According to r2SCAN, ZrTiAgCu (P4mm, #99) has a volume of 17.1 Å³ per atom.
According to PBEsol, W₄CuAgAl₆ (C2/m, #12) has a volume of 14.8 Å³ per atom.
At the r2SCAN+SOC level, AgZnGe (F-43m, #216) shows an energy of formation of 0.22 eV per atom.
At the PBEsol level, Ba₃SiS₅ (I4/mcm, #140) (remark: without LO-TO splitting) shows a top optical phonon of 539 cm⁻¹.
According to HSE06, ordered Mg₀.₂Cd₀.₈Te (I-4m2, #119) (under biaxial strain of -2% in the (001) plane) has a volume of 34.5 Å³ per atom.
According to r2SCAN, ordered In₀.₅Al₀.₂₅Ga₀.₂₅P₀.₅Sb₀.₅ (Pm, #6) has a lattice constant a of 6.031 Å, a lattice constant b of 4.238 Å, a lattice constant c of 8.506 Å, a density of 4.825 g/cm³, a mean distance to the nearest neighbour of 2.517 Å and a β of the conventional cell of 90.01 °.
At the PBEsol level, MgSc₂In₃ (P2/m, #10) shows a volume of 21.6 Å³ per atom.
According to MS2, W (Im-3m, #229) (+0.75% strain applied along the [110] axis) has a density of states within about 0.2 eV of the Fermi level of 0.449 states/eV per atom, a mean Fermi velocity of 8.141 10⁵ m/s, a Drude plasma energy (mean over directions) of 7.537 eV and a resistivity times mean free path, ρλ (mean over directions) of 8.456 10⁻¹⁶ Ω m². In experiments on W (Im-3m), the product of resistivity and mean free path is 10.1 10⁻¹⁶ Ω m² (film, by Fuchs' model, Fuchs-Sondheimer fit of resistivity against thickness). In experiments on unstrained W (Im-3m), the plasma energy is 7 eV (infrared surface-wave interferometry).
According to PBEsol, K₂Li₂SnTe₄ (Fmm2, #42) (under biaxial strain of +3.6% in the (001) plane) (remark: doubtful) has a static permittivity of 11.8.
At the SevenNet-l3i5+D3(BJ) (machine-learned potential) level, ordered Zn₀.₂₅Mg₀.₇₅S₀.₇₅Se₀.₂₅ (R3m, #160) (under biaxial strain of +1.5% in the (11-20) plane) shows an energy relative to the unstrained cell of 3.001 meV/atom and a mean in-plane stress, positive in tension of 1.443 GPa.
According to r2SCAN, Zr₄RhCu (Cmmm, #65) has a lowest optical phonon at the zone centre (negative if imaginary) of 78.00 cm⁻¹.
At the PBEsol level, FeRuRhGe (F-43m, #216) shows a volume of 13.1 Å³ per atom.
According to LDA, YTaO₄ (I-4m2, #119) has a lowest optical phonon at the zone centre (negative if imaginary) of 49.72 cm⁻¹, a mean electronic relative permittivity of 4.528, a long-wavelength refractive index (mean over directions) of 2.128 and a birefringence (extraordinary less ordinary index) of -0.110.
At the MACE-MPA-0 (machine-learned potential) level, ordered Cd₀.₇₅Zn₀.₂₅S₀.₁₂₅Se₀.₈₇₅ (P3m1, #156) (under biaxial strain of +1.5% in the (0001) plane) shows a volume of 28.6 Å³ per atom.
According to HSE06, Ag₂GeS₂Te (Cmc2₁, #36) (remark: without LO-TO splitting) has a top optical phonon of 406 cm⁻¹.
According to r2SCAN+rVV10, LuTaP₂ (P6₃/mmc, #194) has a density of states within about 0.2 eV of the Fermi level of 0.051 states/eV per atom.
According to r2SCAN, ordered Ga₀.₅Al₁.₅NP (P3m1, #156) (under biaxial strain of +3% in the (0001) plane) has a computed band gap of 0.00 eV.
At the MS2 level, KCa₂InBr₆ (R3, #146) (remark: doubtful: it includes the strain energy of another functional's geometry) shows an energy of formation of -1.84 eV per atom.
According to OFR2, RbTlIn₂Cl₄ (P2/m, #10) (remark: doubtful) has a mean electron mass of 0.39 electron masses.
At the HSE06+D3(BJ) level, Zr₃TeSe₅ (P31m, #157) (in the unit cell of Ti₃TeSe₅) shows a computed band gap of 0.00 eV.
According to MACE-MPA-0 (machine-learned potential), TiMo₂Mn (F-43m, #216) (in the unit cell of WMo₂Mn) has a lowest optical phonon at the zone centre (negative if imaginary) of 181.5 cm⁻¹.
At the SevenNet-0 (machine-learned potential) level, Ba₂MgS₂BrCl (I4mm, #107) shows a volume of 29.9 Å³ per atom.
According to LDA, Ir₅Pt₃ (P4/mmm, #123) (remark: doubtful: it includes the strain energy of another functional's geometry) has an energy of formation of 0.07 eV per atom.
At the r2SCAN level, L12 TiAl3 (Pm-3m) (+1% biaxial strain in the (001) plane) shows a density of states within about 0.2 eV of the Fermi level of 0.560 states/eV per atom, a mean Fermi velocity of 5.347 10⁵ m/s, an energy relative to the unstrained cell of 2.307 meV/atom and a mean in-plane stress, positive in tension of 2.295 GPa.
At the r2SCAN level, Ba₂LaBiO₆ (R-3, #148) (remark: doubtful) shows a hole mass (harmonic mean over directions) of 1.407 m_e.
At the MS-B86bl level, WRuCoNi (Pmmm) (remark: doubtful: it includes the strain energy of another functional's geometry) shows an energy of formation of -0.04 eV per atom.
According to mBJ, Y₂SnTe₄ (C2/m, #12) (remark: doubtful) has a mean electron mass of 0.34 electron masses.
According to LDA+SOC, Kr (P63/mmc) (at 3 GPa) has a computed band gap of 6.65 eV. When Kr (solid, Fm-3m) at ambient pressure is measured, the band gap is 11.7 eV (20 K, optical absorption).
According to PBEsol, SnGeSe4 (P-42c) (remark: doubtful: the gap is so narrow that the bands may be inverted) has a mean electron mass of 0.11 electron masses.
According to r2SCAN+SOC, TiNb₂Si₂C₅ (P3m1, #156) has an energy of formation of -0.15 eV per atom.
According to r2SCAN+SOC, ordered NaInS₁.₅Se₀.₅ (C2, #5) has an energy of formation of -1.07 eV per atom.
At the HSE06 level, Cs₂CaMg₂S₄ (C2/m, #12) shows a computed smallest direct gap of 3.936 eV.